{"formula": "CaPbZr2O6", "sg": "P4mm", "xc": "DFT-PBEsol", "formation energy per atom [eV per atom]": -2.93}
{"formula": "CuCdScO3", "sg": "P3m1, #156", "xc": "DFT-PBEsol", "formation energy per atom [eV per atom]": -1.76}
{"formula": "NiAs-type NbS", "sg": "P63/mmc", "xc": "SCAN", "formation energy per atom [eV per atom]": -1.00}
{"formula": "AlB2-type MgB2", "xc": "revPBE", "formation energy per atom [eV per atom]": -0.13, "measured": "formation enthalpy -51.5 kJ/mol (calorimetry)"}
{"formula": "AuNiS2", "sg": "R-3m", "xc": "DFT-PBEsol", "formation energy per atom [eV per atom]": -0.28}
{"formula": "Ga2SbAs3", "sg": "Imm2, #44", "xc": "DFT-PBE", "formation energy per atom [eV per atom]": -0.06}
{"formula": "PbSn3O4", "case": "sheet", "xc": "SevenNet-0 (machine-learned potential)", "formation energy per atom [eV per atom]": -1.28}
{"formula": "CdZn3O4", "sg": "P3m1, #156", "xc": "DFT-PBE", "formation energy per atom [eV per atom]": -1.28}
{"formula": "Ga4P2AsSb", "sg": "Amm2, #38", "xc": "PBEsol+D3(BJ)", "formation energy per atom [eV per atom]": -0.21}
{"formula": "Be2CrCo", "sg": "Fm-3m", "xc": "r²SCAN+rVV10", "remark": "doubtful: it includes the strain energy of another functional's geometry", "formation energy per atom [eV per atom]": -0.05}
{"formula": "Zr3AlC2 MAX phase", "xc": "PET-OMAD-S (machine-learned potential)", "formation energy per atom [eV per atom]": -0.81}
{"formula": "ZrSi2NbN4", "sg": "Cmmm, #65", "xc": "DFT-PBEsol", "formation energy per atom [eV per atom]": -0.55}
{"formula": "InNaO", "sg": "P4/mmm, #123", "xc": "PBE+D3", "formation energy per atom [eV per atom]": -0.99}
{"formula": "Ge7Si", "sg": "Amm2, #38", "xc": "DFT (r2SCAN)", "formation energy per atom [eV per atom]": 0.01}
{"formula": "Ru2RhNiAl4", "sg": "R-3m, #166", "xc": "SCAN", "remark": "doubtful: it includes the strain energy of another functional's geometry", "formation energy per atom [eV per atom]": -0.99}
{"formula": "Na2MnF4", "sg": "I4/mmm, #139", "xc": "DFT-PBEsol", "formation energy per atom [eV per atom]": -2.46}
{"formula": "CaCd2Sb2", "sg": "P-3m1", "xc": "DFT-PBEsol", "formation energy per atom [eV per atom]": -0.45}
{"formula": "Rb2Mn3HfF12", "sg": "R-3m", "xc": "PBE+U", "formation energy per atom [eV per atom]": -3.33}
{"formula": "CsFeAs3O9", "sg": "P-6c2, #188", "xc": "PBE+U", "formation energy per atom [eV per atom]": -1.71}
{"formula": "TaSi2", "sg": "P6/mmm, #191", "xc": "DFT-PBEsol", "formation energy per atom [eV per atom]": -0.08, "measured": "TaSi2 (P6222): formation enthalpy -28.466 kcal/mol (298 K)"}
{"formula": "HfZn2Ge", "sg": "P4/mmm, #123", "xc": "DFT (r2SCAN)", "formation energy per atom [eV per atom]": -0.31}
{"formula": "CuSb2GaTe5", "sg": "P3m1, #156", "xc": "r²SCAN+D3(BJ)", "remark": "doubtful: it includes the strain energy of another functional's geometry", "formation energy per atom [eV per atom]": -0.11}
{"formula": "Mn6ZnInC2", "sg": "P4/mmm", "xc": "MACE-MPA-0 (machine-learned potential)", "formation energy per atom [eV per atom]": -0.06}
{"formula": "GeSi5", "sg": "P3m1, #156", "xc": "PET-OMat-S (machine-learned potential)", "formation energy per atom [eV per atom]": 0.01}
{"formula": "Mg6S2Se3Te", "sg": "P3m1", "xc": "DFT-PBEsol", "formation energy per atom [eV per atom]": -1.19}
{"formula": "MgCdZnTe3", "sg": "P3m1, #156", "xc": "PET-OMAD-S+D3(BJ) (machine-learned potential)", "formation energy per atom [eV per atom]": -0.43}
{"formula": "ZrW3Si4", "sg": "Pmm2, #25", "xc": "SCAN", "remark": "doubtful: it includes the strain energy of another functional's geometry", "formation energy per atom [eV per atom]": -0.04}
{"formula": "CuSbS2", "sg": "R3m, #160", "xc": "SevenNet-l3i5 (machine-learned potential)", "formation energy per atom [eV per atom]": -0.06, "measured": "CuSbS2 (Pnma): formation enthalpy -127 kJ/mol (at 298 K, by electromotive force measurements)"}
{"formula": "AgAlTe2", "sg": "Pm, #6", "xc": "PET-OMat-S (machine-learned potential)", "formation energy per atom [eV per atom]": -0.04}
{"formula": "PbZnSe2", "sg": "R-3m", "xc": "SevenNet-0 (machine-learned potential)", "remark": "doubtful: it includes the strain energy of another functional's geometry", "formation energy per atom [eV per atom]": -0.49}
{"formula": "monoclinic Cr3Se4", "sg": "C2/m, #12", "xc": "MACE-MPA-0 (machine-learned potential)", "formation energy per atom [eV per atom]": -0.50}
{"formula": "wurtzite SiGe", "sg": "P6_3mc, #186", "xc": "MS2", "remark": "doubtful: it includes the strain energy of another functional's geometry", "formation energy per atom [eV per atom]": 0.06}